Simulation summary

Pb in No. 225 was studied in SCAN, where its lattice parameter a equals 4.969 Å. Measurements on it find a = 4.95 Å (polycrystal, 298 K, X-ray powder diffraction). Within rVV10, KFeO2 in No. 61 is found to have a lattice parameter a of 5.568 Å, a b-axis lattice constant of 11.191 Å and a c of 15.934 Å. As measured, it has a = 5.577, b = 11.227, c = 15.89 Å (diffraction, on the paper's own axes). Within RPBE, thiospinel CuRh2S4 is found to have a lattice parameter a of 9.959 Å. In the lab, it shows a = 9.72 Å (spinel). Within revPBE, rhombohedral Sb in No. 166 is found to have a lattice parameter a of 4.392 Å and a c of 11.822 Å. In experiments on Sb (R-3m), a = 4.31, c = 11.279 Å (powder, 298 K). α-BeH2 was studied in r²SCAN, where its lattice parameter a equals 4.113 Å, its b-axis lattice constant equals 8.976 Å and its c equals 7.652 Å. Experimentally, it has a = 4.16, b = 9.082, c = 7.707 Å (diffraction, on the paper's own axes). Within PBE, zircon-type ScPO4 in No. 141 is found to have a lattice parameter a of 6.673 Å and a c of 5.822 Å. Measurements on it find a = 6.589, c = 5.806 Å (diffraction). YSAG (Y3Sc2Al3O12) was studied in r²SCANh, where its lattice parameter a equals 12.309 Å. Experiment gives it a = 12.324 Å. Mg7Si4O14(OH)2 in No. 5 was studied in BLYP, where its lattice parameter a equals 10.393 Å, its b-axis lattice constant equals 11.806 Å, its c equals 5.757 Å and its interaxial angle β equals 126.34 deg. L21 Co2TiSi was studied in revPBE+D3, where its lattice parameter a equals 5.650 Å. As measured, it has a = 5.743 Å. Within r²SCAN, D023 HfAl3 is found to have a lattice parameter a of 3.974 Å and a c of 17.070 Å. Measurements on it find a = 3.98 Å (ZrAl3 type (DO23), slightly Al-rich). Within r²SCAN-L, B1 BaS is found to have a lattice parameter a of 6.397 Å. In experiments on it, a = 6.384 Å. InSb2Se4Br in No. 12 was studied in PBE, where its lattice parameter a equals 21.594 Å, its b-axis lattice constant equals 4.062 Å, its c equals 12.548 Å and its interaxial angle β equals 120.48 deg. When it is measured, a = 20.772, b = 4.002, c = 11.939 Å (293 K, X-ray diffraction, on the paper's own axes). Within r²SCAN, YbIn3 in No. 221 is found to have a lattice parameter a of 4.605 Å. When it is measured, a = 4.611 Å (diffraction). Within revTPSS, chiolite Na5Al3F14 is found to have a lattice parameter a of 7.068 Å and a c of 10.526 Å. Measurements on it find a = 7.01, c = 10.41 Å (chiolite). Within PBEsol, Ba3ThSe7 in No. 44 is found to have a lattice parameter a of 5.771 Å, a b-axis lattice constant of 12.373 Å and a c of 9.427 Å. Within HSE06, Na3Sn2ClF6 in No. 167 is found to have a lattice parameter a of 5.796 Å and a c of 44.056 Å. When Na3Sn2ClF6 (R-3c) is measured, a = 5.741, c = 43.503 Å (296 K, X-ray diffraction). BaCuSeF in P4/nmm was studied in r²SCAN-L, where its lattice parameter a equals 4.232 Å and its c equals 9.130 Å. When it is measured, a = 4.239, c = 9.122 Å. Within revPBE, AgAlTe2 in I-42d is found to have a lattice parameter a of 6.487 Å and a c of 12.295 Å. Experimentally, AgAlTe2 (I-42d) has a = 6.309, c = 11.85 Å (chalcopyrite, 298 K). zircon-type DyVO4 was studied in revPBE+D3, where its lattice parameter a equals 7.142 Å and its c equals 6.297 Å. Measurements on it find a = 7.143, c = 6.313 Å (zircon). Pb3(B3O7)(NO3) in No. 62 was studied in PBEsol, where its lattice parameter a equals 10.398 Å, its b-axis lattice constant equals 8.067 Å and its c equals 11.016 Å. As measured, Pb3(B3O7)(NO3) (Pnma) has a = 10.348, b = 7.891, c = 11.212 Å (293 K, diffraction, on the paper's own axes). Bi3O4Cl in No. 15 was studied in r²SCAN+D3, where its lattice parameter a equals 19.257 Å, its b-axis lattice constant equals 5.656 Å, its c equals 5.689 Å and its interaxial angle β equals 105.88 deg. Within rev-vdW-DF2, CuAl2-type Mn2B is found to have a lattice parameter a of 5.041 Å and a c of 4.111 Å. Experimentally, Mn2B (I4/mcm) has a = 5.148, c = 4.208 Å (CuAl2 type, X-ray diffraction). CuNb3O8 in P21/c was studied in revTPSS, where its lattice parameter a equals 7.516 Å, its b-axis lattice constant equals 5.062 Å, its c equals 15.315 Å and its interaxial angle β equals 107.55 deg. Experimentally, it has a = 7.536 Å (powder X-ray diffraction, on the paper's own axes). Within revPBE+D3, pyrite-type OsSe2 is found to have a lattice parameter a of 5.930 Å. Experiment gives it a = 5.945 Å (pyrite type).